crystal; symmetry; case; method; result; observed
RbK₅O₂Cl₂; Amm2; -; r2SCAN+rVV10; net magnetic moment μ 0.00 Bohr magnetons per atom; -
rutile-type SiO₂; -; -; HSEsol; calculated E_gap 7.99 eV; optical gap = 8.75 eV (single crystal, 290 K, optical absorption threshold)
Y₃Pd₄Ge₄; Immm; -; r²SCAN; formation energy -0.96 eV/atom; -
Hf6O9N2; P1; -; GGA-PBE; mean atomic volume 12.6 A^3/atom; -
Zr₅Sn₂Te₂S₁₀; Pm; without spin polarization; r2SCAN+rVV10; "D_calc 4.37 g/cc; cohesion energy 5.24 eV/atom"; -
Sr₄O₂TeSe; P4mm; -; HSE06; calculated E_g^dir 3.05 eV; -
KMg₄P₃; R3̄m; -; LAK; "D_calc 2.06 g/cc; energy relative to competing phases 25 meV atom⁻¹"; -
Mn(NH3)S; P21/m; -; r²SCAN; "largest atom-resolved magnetic moment 3.91 μB; μ_0M 0.00 T; ferromagnetic stabilization energy relative to the lowest competing magnetic order -212 meV per magnetic atom"; -
Rb2NaGaAs2; Ibam; -; HSEsol; formation energy -0.57 eV/atom; -
(C₄N₂Cl₄)(Cl₂)₂; P1̄; -; r2SCAN+D4; mean atomic volume 21.2 A^3/atom; -
Co₅H₃; C2/m; -; r²SCAN; "largest atom-resolved magnetic moment 1.69 μB; μ_0M 1.53 T; absolute DOS spin polarization at E_F 64 %; ferromagnetic stabilization energy relative to the lowest competing magnetic order 92 meV per magnetic atom"; -
Tl₃CuBrCl₄; C2/c; -; r2SCAN+rVV10; "D_calc 6.10 g/cc; cohesion energy 2.98 eV/atom"; -
CsCaMoF₅; Pmmm; -; r2SCAN+U; formation energy -3.13 eV/atom; -
NiBe₉; R3m; -; r²SCAN; "G 117 GPa; Young's modulus E 273 GPa"; -
2H-BaMnO₃; P6₃/mmc; start: r²SCAN; DFT (r2SCAN); starting DFT (r2SCAN) gap for G0W0 2.68 eV; -
M'-YTaO4; P2/c; no spin; r²SCAN; "D_calc 7.53 g/cc; cohesion energy 7.47 eV/atom"; YTaO4 (M' monoclinic, P2/c): density = 7.55 g/cm³ (lightly doped phosphor)
Pd₂Sb; Pnma; -; r²SCAN; mean atomic volume 17.3 A^3/atom; -
Rb₂C₂O₄; Cmmm; -; HSE06; calculated E_gap 4.60 eV; -
Sr2AgZn2P3; P63/mmc; -; r²SCAN; formation energy -0.83 eV/atom; -
MnNiSi; P6̄2m; -; r2SCAN+rVV10; "D_calc 6.56 g/cc; energy relative to competing phases 7 meV atom⁻¹; cohesion energy 4.93 eV/atom; DOS at E_F 0.23 per eV per atom"; -
alpha-Ag₂CO₃; -; -; r2SCAN+D4; "D_calc 6.03 g/cc; energy relative to competing phases 48 meV atom⁻¹"; Ag2CO3 (monoclinic, P21/m): density = 6.077 g/cm³ (293 K)
SrLu4O7; Cm; -; r²SCAN; formation energy -3.65 eV/atom; -
K₂VO₂(AsO₄); C2; -; r²SCAN; "D_calc 2.99 g/cc; cohesion energy 4.73 eV/atom"; -
Li₃LaAs₂; P3̄m1; -; HSE06; calculated E_gap 0.85 eV; -
Mg₃PbBi; P3m1; -; r²SCAN; "D_calc 5.86 g/cc; cohesion energy 2.18 eV/atom; DOS at E_F 0.393 per eV per atom"; -
BaCoOS; Cmcm; -; r2SCAN+rVV10; net magnetic moment μ 0.00 Bohr magnetons per atom; -
As₅S₆Cl₇; P1; -; r2SCAN+D4; formation energy -0.33 eV/atom; -
TlSe-type TlInS2; I4/mcm; -; r²SCAN; mean atomic volume 26.1 A^3/atom; TlInS2 (P63/mmc): volume = 23.63 Å³/atom (diffraction)
CaSm₃C; R3m; -; the free ion's multiplets; theoretical free-ion effective moment per f ion at 300 K 1.6 μB; -
ScCl₃; P6₃/m; -; r2SCAN+D4; mean atomic volume 27.0 A^3/atom; ScCl3 (R-3): volume = 26.11 Å³/atom (293 K, diffraction)
PbSO3; P21/m; -; r2SCANh; mean atomic volume 14.7 A^3/atom; volume = 14.77 Å³/atom (diffraction)
TiO₂; R3̄m; -; r²SCAN; calculated E_g^dir 3.13 eV; TiO2 (anatase, I41/amd): smallest direct gap = 3.5 eV